First-principles data

Compound  Symmetry  System  Theory  Remark  Result  experiment
ZnGeO3  C2/m  -  DFT (PBEsol)  -  highest Γ-point phonon frequency of the simulation cell 761.8 1/cm  -
ordered Ge0.25Si0.75O2  Immm, no. 71  Ag_Si defect (site 1 of 2), 1 out of 9  PW91  doubtful: it includes the strain energy of another functional's geometry  ΔE_sub 9.93 eV  -
CuAu7  Fm-3m, no. 225  N_i^× defect, 32-atom simulation cell, Au-rich chemical potentials  DFT (PBE)  -  energy of formation 3.21 eV  -
A15 Cr3Ge  -  V_Cr^× defect, 32-atom supercell  DFT (PBEsol)  -  average DOS within approximately ±0.4 eV of the Fermi level 0.766 states/eV per atom; spin polarisation of the electronic states near the Fermi level 1.08 %; cell spin magnetic moment 0.732 Bohr magnetons; maximum spin magnetic moment on a single atom 0.604 Bohr magnetons  -
TaWN2  Imm2, no. 44  (100) surface, t_film = 4.4 Å  MACE-MPA-0 (machine-learned potential)  -  surface energy 2.24 J m-2  -
InAlN2  P3m1  (11-20) surface, 9.9 Å film  PBE+rVV10L  -  calculated bandgap 1.02 eV  Al0.5In0.5N (alloy, wurtzite, P63mc): optical gap 2.56 eV (film, sputtered on sapphire, degenerate n-type 10^20-10^21 cm-3, Burstein-Moss shifted)
YGa2  P6/mmm, no. 191  Cd_Ga defect, 1 out of 16  DFT (PBEsol)  -  cell length a 4.343 Å; cell parameter along the c axis 3.669 Å; average nearest-neighbor distance at the 3-coordinate dopant site 2.552 Å; atomic volume change ΔΩ/Ω0 -1.894 %  -
In4PSb2As  Pm, no. 6  -  PW91  doubtful: it includes the strain energy of another functional's geometry  excess enthalpy over a mechanical mixture of Pmm2 In4PSb3 and Pmm2 In4PAs3 4.302 meV per atom  -
cubic magnesium silicide  -  -  RPBE  doubtful: it includes the strain energy of another functional's geometry  formation energy from the elements -0.15 eV per atom  formation enthalpy -67 kJ/mol
Al4TeSe2S  P3m1  neutral S vacancy, 32-atom cell, from the pure elements  DFT-LDA  doubtful: it includes the strain energy of another functional's geometry  energy of formation 4.05 eV  -
Sn3Si5Ge4  P31m, no. 157  -  PET-OMat-S (machine-learned potential)  -  modulus of rigidity (Hill average) 38.59 GPa; Young's modulus (Voigt–Reuss–Hill average) 94.83 GPa; highest Γ-point phonon frequency of the simulation cell 364.6 1/cm; excess enthalpy over a mechanical mixture of P3m1 SnGe3 and P3m1 SnSi3 12.14 meV per atom; Poisson's ratio from the Hill-averaged bulk and shear moduli 0.229; HV (empirical estimate) 5.826 GPa  -
rhombohedral phosphorus  -  -  r²SCAN+D3(BJ)  -  average DOS within approximately ±0.4 eV of the Fermi level 0.196 states/eV per atom; Poisson's ratio from the Hill-averaged bulk and shear moduli 0.106  P (white, I-43m): Poisson's ratio 0.335
Zr2NbC2N  P-3m1  -  r²SCAN+SOC  -  average DOS within approximately ±0.4 eV of the Fermi level 0.248 states/eV per atom  -
dicalcium nitride (Ca2N)  R-3m, no. 166  (11-20) surface, t_film = 5.3 Å  PET-OMAD-S (machine-learned potential)  -  surface energy 0.82 J m-2  -
FeB-type zirconium monogermanide  -  (100) surface, t_film = 10.5 Å  DFT (PBEsol)  -  surface energy 2.28 J m-2  -
Hf3Zr3SiC2N3  Cm, no. 8  (010) surface, t_film = 5.0 Å  DFT (PBEsol)  -  E_vac − EF 3.28 eV  -